cubic perovskite BaFeO3: calculated and measured properties

Bulk modulus. Experiment gives 120 GPa (powder X-ray diffraction in a diamond-anvil cell to 50 GPa). Calculations give 149 GPa with r2SCAN+U, 155.5 GPa with GGA-PBEsol, 162 GPa with r²SCAN and 118.5 GPa with PET-OMat-S (machine-learned potential).

Lattice constant a. Measurements give 3.97 Å (cubic perovskite, powder). Calculations give 3.939 Å with r²SCAN and 3.891 Å with GGA-PBEsol.

Net moment. In the lab it is 0.7 μB (saturation moment per atom, cubic perovskite, powder, in a saturating field, magnetisation). Calculations give 0.705 μB/atom with WC, 0.8 μB/atom with r2SCAN+U+rVV10, 0.8 μB/atom with HSEsol, 0.8 μB/atom with HISS, 0.712 μB/atom with LDA (VWN), 0.701 μB/atom with GGA-PBEsol, 0.822 μB/atom with rVV10+U, 0.7 μB/atom with optPBE-vdW, 0.8 μB/atom with r²SCAN, 0.8 μB/atom with HSE, 0.7 μB/atom with OFR2, 0.699 μB/atom with GGA-PBE, 0.707 μB/atom with MS2 and 0.692 μB/atom with LDA.